Computed values

PBEsol with the coupling to phonons run on ZrCuSiAs (space group P4/nmm, #129) finished: linear specific heat coefficient = 1.78 mJ/(mol K²)
r²SCAN run on CsHg4P3 (space group P4/mmm) finished: net magnetization = 0.00 μB per atom
HSE run on hexagonal BaI2 finished: calculated minimum direct band gap = 3.88 eV
r²SCAN run on RbLa2PaO6 (space group P-3m1, #164) finished: crystal density = 6.91 g cm⁻³, formation energy ΔEcp relative to the most competing phases = 11 meV per atom, cohesive energy = 6.71 eV atom⁻¹
HSE run on Sn3SeS2 (space group P21, #4) finished: net magnetization = 0.00 μB per atom
r²SCAN run on LuZnPO (space group R-3m, #166) finished: net magnetization = 0.00 μB per atom
r2SCAN+rVV10 run on RbScSe2 (space group R-3m) finished: E_f = -1.87 eV atom⁻¹
HSE06+D3 run on WSe2 (space group P63/mmc, #194) finished: V/N = 18.9 Å3/atom [observed: volume = 20.26 Å³/atom (diffraction)]